DFT results

With SevenNet-l3i5 (machine-learned potential), we obtain for Pb2SnNbO6 in P4/mmm (remark: without LO-TO splitting) a highest phonon wavenumber at q = 0 (without LO–TO splitting) of 587 1/cm.
With DFT-PBEsol, we obtain for ZrBeSi in #194 (biaxial ε<sub>∥</sub> = -0.75%, (10-10) plane) (remark: without LO-TO splitting) a highest phonon wavenumber at q = 0 (without LO–TO splitting) of 683 1/cm.
Calculations on cubic BAs in F-43m (-0.8% biaxial strain in the (001) plane) with PET-OMat-S (machine-learned potential) (remark: without LO-TO splitting) yield a highest phonon wavenumber at q = 0 (without LO–TO splitting) of 695 1/cm. Measurements on unstrained BAs (zinc blende, F-43m) find a highest zone-centre phonon of 698 cm⁻¹ (single crystal, 294 K, Raman spectroscopy).
Calculations on half-Heusler TiPtGe in #216 with DFT-r2SCAN (remark: without LO-TO splitting) yield a highest phonon wavenumber at q = 0 (without LO–TO splitting) of 248 1/cm.
With DFT-r2SCAN, we obtain for L12 PtNi3 in Pm-3m (at 8 GPa) (remark: without LO-TO splitting) a highest phonon wavenumber at q = 0 (without LO–TO splitting) of 280 1/cm.
With PET-MAD-S 1.6 (machine-learned potential), we obtain for TiSiO<sub>4</sub> in #216 (shear strain of +3.6% between the [110] and [001] directions) (remark: without LO-TO splitting) a highest phonon wavenumber at q = 0 (without LO–TO splitting) of 1058 1/cm.
Calculations on ScZrVMn in #47 with SevenNet-l3i5 (machine-learned potential) (remark: not the ground state; without LO-TO splitting) yield a highest phonon wavenumber at q = 0 (without LO–TO splitting) of 270 1/cm.
With DFT (LDA), we obtain for ZnSiN<sub>2</sub> in #160 (biaxial ε<sub>∥</sub> = -2.4%, (0001) plane) (remark: without LO-TO splitting) a highest phonon wavenumber at q = 0 (without LO–TO splitting) of 1046 1/cm.
With SevenNet-l3i5 (machine-learned potential), we obtain for α-CuInSe<sub>2</sub> (under 1 GPa) (remark: without LO-TO splitting) a highest phonon wavenumber at q = 0 (without LO–TO splitting) of 210 1/cm. In the lab, CuInSe2 (I-42d) at ambient pressure shows a highest zone-centre phonon of 212 cm⁻¹ (unpolarised far-infrared reflectivity).
With LAK, we obtain for PbSnTe<sub>2</sub> in #166 (remark: without LO-TO splitting) a highest phonon wavenumber at q = 0 (without LO–TO splitting) of 101 1/cm. In the lab, Pb0.5Sn0.5Te (alloy, cubic rocksalt, Fm-3m) shows a highest zone-centre phonon of 29.04 cm⁻¹ (5 K, inelastic neutron scattering).
With PET-OMat-S (machine-learned potential), we obtain for NiRh<sub>2</sub>Al<sub>5</sub> in #25 (remark: without LO-TO splitting) a highest phonon wavenumber at q = 0 (without LO–TO splitting) of 406 1/cm.
With DFT-PBEsol, we obtain for InGa<sub>4</sub>P<sub>3</sub>As<sub>2</sub> in #160 (remark: without LO-TO splitting) a highest phonon wavenumber at q = 0 (without LO–TO splitting) of 373 1/cm.
Calculations on CuPt-ordered GaAlAs<sub>2</sub> in #160 (+1.5% uniaxial deformation along [0001], cell otherwise fixed) with GFN1-xTB (tight binding) (remark: without LO-TO splitting) yield a highest phonon wavenumber at q = 0 (without LO–TO splitting) of 314 1/cm.
Calculations on Ir2GaBi in P-6m2 with PET-OMAD-S (machine-learned potential) (remark: without LO-TO splitting) yield a highest phonon wavenumber at q = 0 (without LO–TO splitting) of 175 1/cm.
With SevenNet-0 (machine-learned potential), we obtain for RuCo<sub>2</sub>Ni<sub>2</sub>Si<sub>10</sub> in #107 (remark: without LO-TO splitting) a highest phonon wavenumber at q = 0 (without LO–TO splitting) of 374 1/cm.
With PET-MAD-S 1.6 (machine-learned potential), we obtain for Al<sub>2</sub>NP in #156 (biaxial ε<sub>∥</sub> = -2%, (0001) plane) (remark: without LO-TO splitting) a highest phonon wavenumber at q = 0 (without LO–TO splitting) of 672 1/cm.
Calculations on AgCoAl in I4mm (+4.5% biaxial strain in the (001) plane) with DFT-PBEsol (remark: without LO-TO splitting) yield a highest phonon wavenumber at q = 0 (without LO–TO splitting) of 297 1/cm.
Calculations on ScSb3Se4Te2 in R3m with PET-OMat-S+D3(BJ) (machine-learned potential) (remark: without LO-TO splitting) yield a highest phonon wavenumber at q = 0 (without LO–TO splitting) of 255 1/cm.
Calculations on LaZnPO in #129 (biaxial ε<sub>∥</sub> = +1%, (100) plane) with PET-OMAD-S (machine-learned potential) (remark: without LO-TO splitting) yield a highest phonon wavenumber at q = 0 (without LO–TO splitting) of 400 1/cm.
Calculations on Ga<sub>3</sub>PAs<sub>2</sub> in #156 (biaxial ε<sub>∥</sub> = +1.5%, (0001) plane) with SevenNet-0 (machine-learned potential) (remark: without LO-TO splitting) yield a highest phonon wavenumber at q = 0 (without LO–TO splitting) of 337 1/cm.
Calculations on Ga in #64 (+2% uniaxial deformation along [010], cell otherwise fixed) with PET-OMat-S (machine-learned potential) (remark: without LO-TO splitting) yield a highest phonon wavenumber at q = 0 (without LO–TO splitting) of 214 1/cm. Experimentally, unstrained Ga (Cmce) has a highest zone-centre phonon of 246 cm⁻¹ (Raman scattering).
Calculations on TiGa2AlP4 in Pm with PET-OMat-S (machine-learned potential) (remark: without LO-TO splitting) yield a highest phonon wavenumber at q = 0 (without LO–TO splitting) of 418 1/cm.
With DFT-PBE, we obtain for SnSi<sub>3</sub> in #42 (remark: without LO-TO splitting) a highest phonon wavenumber at q = 0 (without LO–TO splitting) of 466 1/cm.
With Stillinger-Weber (force field), we obtain for ZnHgS<sub>2</sub> in #115 (remark: without LO-TO splitting) a highest phonon wavenumber at q = 0 (without LO–TO splitting) of 442 1/cm.
Calculations on SnCO<sub>4</sub> in #82 with revPBE (remark: without LO-TO splitting) yield a highest phonon wavenumber at q = 0 (without LO–TO splitting) of 932 1/cm.
Calculations on Sb<sub>2</sub>Te<sub>3</sub> in #166 (biaxial ε<sub>∥</sub> = -1%, (0001) plane) with PBE+D3(BJ) (remark: without LO-TO splitting) yield a highest phonon wavenumber at q = 0 (without LO–TO splitting) of 171 1/cm. Measurements on unstrained Sb2Te3 (rhombohedral, R-3m) find a highest zone-centre phonon of 165 cm⁻¹ (Raman spectroscopy).
Calculations on WMoTe<sub>4</sub> in #51 (-0.5% strain applied along the [001] axis) with rVV10 (remark: without LO-TO splitting) yield a highest phonon wavenumber at q = 0 (without LO–TO splitting) of 266 1/cm.
Calculations on a 2D form of HfSSe (+0.8% uniaxial strain along the shortest lattice vector) with DFT-PBEsol (remark: without LO-TO splitting) yield a highest phonon wavenumber at q = 0 (without LO–TO splitting) of 308 1/cm.
Calculations on NaCuAl<sub>2</sub>O<sub>4</sub> in #187 with SevenNet-l3i5 (machine-learned potential) (remark: without LO-TO splitting) yield a highest phonon wavenumber at q = 0 (without LO–TO splitting) of 782 1/cm.
Calculations on AuGaSTe in Pm with PET-OMat-S (machine-learned potential) (remark: without LO-TO splitting) yield a highest phonon wavenumber at q = 0 (without LO–TO splitting) of 316 1/cm.
With DFT-r2SCAN, we obtain for wurtzite GaN in P63mc (remark: without LO-TO splitting) a highest phonon wavenumber at q = 0 (without LO–TO splitting) of 697 1/cm. In experiments on GaN (P63mc), the highest zone-centre phonon is 692 cm⁻¹ (300 K, inelastic x-ray scattering).
Calculations on CdZnSe<sub>2</sub> in #156 (under 4 GPa) with DFT-r2SCAN (remark: without LO-TO splitting) yield a highest phonon wavenumber at q = 0 (without LO–TO splitting) of 230 1/cm.